formula	symmetry	system	theory	remark	volume [Å³/atom]	measured
Ru3Co2NiAl2	P4/mmm	-	PBEsol	-	12.2	-
triclinic ordered Sr5N2Se0.5S1.5	P1, triclinic	(010) plane strained biaxially by -2%	HSE03	-	24.7	-
cubic CmPd3	Pm-3m, cubic	-	HSE06	-	17.8	-
orthorhombic MoAu2	Immm, orthorhombic	-	EAM (force field)	-	17.3	-
tetragonal pentamolybdenum trisilicide	I4/mcm, tetragonal	-	r2SCAN	-	14.2	volume 14.17 Å³/atom (diffraction)
tetragonal La2PdCuSb2O2	P-4m2, tetragonal	-	PBEsol	-	19.6	-
tetragonal dititanium oxide	P4_2/mnm, tetragonal	-	HSE06	-	12.0	-
LuNbSe4	C2/c	+0.5% biaxial strain in the (001) plane	r2SCAN	-	24.4	-
orthorhombic C2HCl5	Pnma, orthorhombic	+0.8% uniaxial strain parallel to [001]	rVV10	-	20.6	-
Nb	Fd-3m	-	TPSS	-	18.6	Nb (Im-3m): volume 18.07 Å³/atom (diffraction)
tetragonal Ba2Mo2CO5	P4/mmm, tetragonal	-	HSE12s	-	13.1	-
orthorhombic calcium zirconium oxide	-	-	PBEsol	-	12.7	volume 12.87 Å³/atom (diffraction)
GdMoO4	I41/amd	-	PBEsol	-	14.6	-
tetragonal Au2PBi	I-42d, tetragonal	-	r2SCAN	-	23.9	-
rhombohedral MgTi3Ni4	R-3m, rhombohedral	-	PBEsol	-	13.3	-
rhombohedral ordered Cd0.75Hg0.25S0.5Te0.5	R3m, rhombohedral	-	Stillinger-Weber (force field)	-	29.1	-
tetragonal Hf2CuAs4	P-4m2, tetragonal	-	PBEsol	-	17.7	-
hexagonal Zn4AlGaO7	P6_3/mmc, hexagonal	(0001) plane strained biaxially by -3%	r2SCAN	-	10.6	-
Pd3Au2Al	Cmmm	-2% biaxial strain in the (001) plane	r2SCAN	-	15.4	-
CdZnSSe	P63mc	-	PET-OMAD-S+D3(BJ) (machine-learned potential)	-	22.8	-
monoclinic PbSnHgSe3	P2_1/m, monoclinic	-	PBEsol	-	28.0	-
CO2	Pnma	at 2 GPa	HSE06+D3	-	12.9	CO2 (Pa-3) at ambient pressure: volume 14.82 Å³/atom (150 K, diffraction)
orthorhombic MnMoPtNi	Pmmm, orthorhombic	-	r2SCAN	doubtful	13.7	-
monoclinic Nb3WPt4Si4	Pm, monoclinic	-	PET-OMat-S (machine-learned potential)	-	15.2	-
monoclinic ordered ZnS0.5Se0.5	Cm, monoclinic	-	PBEsol	-	20.7	-
tetragonal NiCoAl2	P4/mmm, tetragonal	-	PBEsol	-	11.5	-
tetragonal PtLi8	I4/mmm, tetragonal	-	r2SCAN	-	16.9	-
tetragonal Sc4CoAg3	P4/mmm, tetragonal	+3.6% uniaxial strain parallel to [001]	PET-OMat-S (machine-learned potential)	-	19.1	-
orthorhombic KTlInF7	Imma, orthorhombic	Imm2 atomic arrangement with 0% mixed pairs	PBEsol	-	15.7	-
orthorhombic AgH2OCl	Pmma, orthorhombic	-	r2SCAN+D4	-	13.6	-
triclinic Fe9Al8In4	P1, triclinic	(100) plane strained biaxially by +1.5%	PBEsol	-	14.6	-
hexagonal CaRh3Ge2	P6/mmm, hexagonal	-2% uniaxial strain parallel to [0001]	HISS	-	16.8	-